Computed values

CuAu-ordered AlGaN2 in P-4m2, no. 115 by SCAN -> calculated energy gap 3.34 eV
CsRb3Pd2C4 in Cm by PBE0@PBE -> calculated energy gap 3.28 eV
BN in P6_3/mmc, no. 194 by GFN1-xTB (tight binding) -> calculated energy gap 0.00 eV [experimental value: BN (phase not stated): band gap = 6.0 eV (indirect)]
KBiS2 in R-3m by HSE06@PBE -> calculated energy gap 2.14 eV [experimental value: band gap = 1.55 eV (powder, diffuse reflectance)]